First-principles data

1. CdF2, sheet, +1.6% uniaxial strain along a shortest lattice vector: DFT-PBE CBM effective mass 0.55 m_0
2. molybdenum sulfide selenide (P-6m2, hexagonal), (0001) in-plane biaxial strain of -0.75%: PBE+D3(BJ) hole effective mass (harmonic mean over directions) 0.945 m_0, elastic strain energy 1.807 meV per atom, mean in-plane stress σ∥ (positive = tensile) -1.933 GPa
3. mu-Co7Mo6, (0001) in-plane biaxial strain of +1.6%: DFT-PBE D(E) averaged from about 0.4 eV below to about 0.4 eV above EF 1.185 states/eV per atom, near-EF spin polarization -6.60 %, maximum atom-resolved spin moment 1.172 μB
4. Mo3WS8 (Pmm2, orthorhombic): optB86b-vdW theoretical direct gap Eg,dir 1.533 eV
5. In4Co3Au (P3m1, trigonal): DFT-PBEsol net spin moment 0.49 μB per atom
6. MgZn3O4 (Cm), +3.6% shear strain between [010] and [100]: HSE06@PBE theoretical direct gap Eg,dir 3.076 eV [experiment: Mg0.25Zn0.75O (alloy, wurtzite, P63mc): band gap 3.8 eV (film, 300 K, optical absorption)]
7. InSc4N5 (C2/m, monoclinic): PET-OMAD-S (machine-learned potential) average volume per atom 11.4 Å³/atom
8. scandium aluminate (I4/mcm, tetragonal): DFT-PBEsol (remark: doubtful) hole effective mass (harmonic mean over directions) 1.084 m_0
9. SrCaRu2O6 (I-42m): DFT (LDA) D(E) averaged from about 0.2 eV below to about 0.2 eV above EF 0.777 states/eV per atom, near-EF spin polarization -12.39 %, maximum atom-resolved spin moment 0.833 μB
10. BiSbSe2Te, 2D slab: DFT-PBEsol min. optical phonon freq. at Γ (imag. as negative) 47.19 cm-1
11. BAl3N2P2 (Pm, monoclinic): DFT-PBE hole effective mass (harmonic mean over directions) 0.419 m_0, GH 71.73 GPa, Young's modulus E in the Hill approximation 183.0 GPa, νH 0.275, speed of sound (longitudinal, polycrystalline) 9.032 km/s
12. ZnMgO2 (Cm, monoclinic): DFT-PBE (remark: doubtful: it includes the strain energy of another functional's geometry) enthalpy of formation -2.02 eV/atom
13. NbFeCaSrO6 (F-43m, cubic): DFT-PBE (remark: not the ground state) lattice parameter along the a axis 7.964 angstrom, mass per unit volume 4.898 g cm⁻³, average nearest-neighbor distance ⟨dNN⟩ 2.149 angstrom
14. PbHfTe2Se2, 2D slab: revPBE (remark: doubtful) WF 5.34 eV
15. antimony tritelluride, 2D slab: DFT-PBE ionization potential 4.68 eV
16. lanthanum diiodide (I4/mmm, tetragonal): vdW-DF-cx basal-plane resistivity scaling figure of merit (ρ0λ) 25.95 10⁻¹⁶ Ω m², product of resistivity and electron mean free path along the c direction 260.6 10⁻¹⁶ Ω m²
17. zinc metasilicate (Ibam, orthorhombic): DFT-PBEsol average volume per atom 14.1 Å³/atom [experiment: ZnSiO3 (C2/c): volume 11.05 Å³/atom (diffraction)]
18. ferroelectric orthorhombic hafnium dioxide: SevenNet-l3i5 (machine-learned potential) average volume per atom 11.3 Å³/atom [experiment: HfO2 (P21/c): volume 11.53 Å³/atom (diffraction)]
19. Ni6PtFe (P4/mmm, tetragonal): DFT-r2SCAN net spin moment 0.99 μB per atom
20. tungstic oxide (P4/nmm, tetragonal): DFT (LDA) (remark: doubtful: it includes the strain energy of another functional's geometry) relative energy vs. the Pm-3m polymorph -25.46 meV per atom
21. MoWNbS6 (Cm, monoclinic), (100) in-plane biaxial strain of +1%: optB88-vdW average volume per atom 19.0 Å³/atom
22. RuIn3 (P42/mnm), +2.4% biaxial strain in the (001) plane: DFT-r2SCAN average volume per atom 23.0 Å³/atom
23. TiGeN2O (Cc, monoclinic): GLLB-SC hole effective mass (harmonic mean over directions) 2.350 m_0
24. Pt2GeSi (Pmc2_1, orthorhombic): DFT-PBEsol mass per unit volume 13.10 g cm⁻³, average nearest-neighbor distance ⟨dNN⟩ 2.437 angstrom, lattice parameter along the a axis 3.660 angstrom, unit cell dimension b 6.011 angstrom, cell parameter along the c axis 5.656 angstrom, average distance from the Pt site to its 10 nearest neighbors 2.702 angstrom